Calculated properties

MACE-MPA-0 (machine-learned potential) run on La₂MnZnAs₂S₂ (P4̄m2), -0.5% biaxial strain parallel to (100) finished: average volume per atom = 22.8 Å³/atom
SevenNet-l3i5 (machine-learned potential) run on Ti₂NbTe₄ (C2/m) finished: average volume per atom = 24.6 Å³/atom
DFT (r2SCAN) run on HgMn₂Zn₂STe₄ (P1) finished: average volume per atom = 28.9 Å³/atom
DFT (PBEsol) run on SrRhAs (P2₁3) finished: average volume per atom = 22.8 Å³/atom
DFT (r2SCAN) run on Ge₃InO (Cmcm) finished: average volume per atom = 18.8 Å³/atom
DFT (r2SCAN) run on Sc₃RuIr₂Al₃ (P6̄2m) finished: average volume per atom = 16.7 Å³/atom
DFT (r2SCAN) run on Ti₂MnIn (P4/mmm) finished: average volume per atom = 16.0 Å³/atom
DFT (PBEsol) run on Sn₈S₄SeTe₃ (C2/m), uniaxial [001] strain of +1% finished: average volume per atom = 26.6 Å³/atom
rev-vdW-DF2 run on SiSe₂ (I4̄2d) finished: average volume per atom = 25.6 Å³/atom [lab value: SiSe2 (Ibam): volume 28.25 Å³/atom (diffraction)]
DFT (r2SCAN) run on FeCo₂Ni (I4̄m2) finished: average volume per atom = 10.9 Å³/atom
PET-OMAD-S (machine-learned potential) run on SrNiPb2 (Cmcm), at 4.5 GPa finished: average volume per atom = 24.2 Å³/atom
MACE-MPA-0 (machine-learned potential) run on YFeIrSi2 (I-4m2), +2% biaxial strain in the (001) plane finished: average volume per atom = 16.3 Å³/atom
DFT (PBEsol) run on pyrochlore Bi₂Sn₂O₇, +1% biaxial strain parallel to (110) finished: average volume per atom = 13.8 Å³/atom
DFT (r2SCAN) run on PuZn2 (Fd-3m) finished: average volume per atom = 18.7 Å³/atom [lab value: volume 19.47 Å³/atom (diffraction)]
DFT (PBEsol) run on MoNbAs₃ (C2/m), -2.4% biaxial strain parallel to (100) finished: average volume per atom = 17.1 Å³/atom
mBEEF run on Pb₅Se₃Te₂ (C2/m), under an applied pressure of 1.5 GPa finished: average volume per atom = 30.4 Å³/atom
DFT (PBEsol) run on SrLaZn2Si2 (P-3m1), +1.5% biaxial strain in the (0001) plane finished: average volume per atom = 22.8 Å³/atom
DFT (PBEsol) run on YFeCd₅ (P4/mmm), +0.8% biaxial strain parallel to (110) (remark: not the ground state) finished: average volume per atom = 21.6 Å³/atom
DFT-LDA run on Ni₂CuIn (P4/mmm) finished: average volume per atom = 12.3 Å³/atom
HSE06+D3 run on Si2H4O2SSe (Pc), at 3 GPa finished: average volume per atom = 12.5 Å³/atom
DFT-LDA run on Pb₄SnS₂Se₃ (R3̄m), +2% biaxial strain parallel to (0001) finished: average volume per atom = 27.1 Å³/atom
GFN1-xTB (tight binding) run on NbW₃S₇Se (P3m1) finished: average volume per atom = 17.1 Å³/atom
hybrid DFT (HSE06) run on TaTiNbMo5 (I4mm) finished: average volume per atom = 15.9 Å³/atom
hybrid DFT (HSE06) run on PdRu₅Ge₃ (Amm2) finished: average volume per atom = 14.2 Å³/atom